Simulation summary

* B2 AlRu (Pm-3m, cubic): PBEsol density 8.070 g/cm³, mean distance to the nearest neighbour 2.577 Å, lattice constant a 2.976 Å, mean distance from the Al site to its 8 nearest neighbours 2.577 Å [expt.: density 7.95 g/cm³ (B2), a = 2.992 Å (diffraction)]
* defect chalcopyrite zinc gallium selenide: PBEsol lattice constant a 5.505 Å, lattice constant c 10.87 Å, mean distance from the Ga site to its 4 nearest neighbours 2.424 Å [expt.: a = 5.496, c = 10.99 Å (thiogallate)]
* cubic lithium sulphide: PBEsol volume 15.1 Å³ per atom [expt.: volume 15.62 Å³/atom (diffraction)]
* BaAlGeH (P3m1, trigonal), uniaxially strained by -0.8% along [0001]: PBE0@PBE (remark: doubtful: the step to a band edge, which was taken from another method's bands, may not hold here) calculated band gap 1.63 eV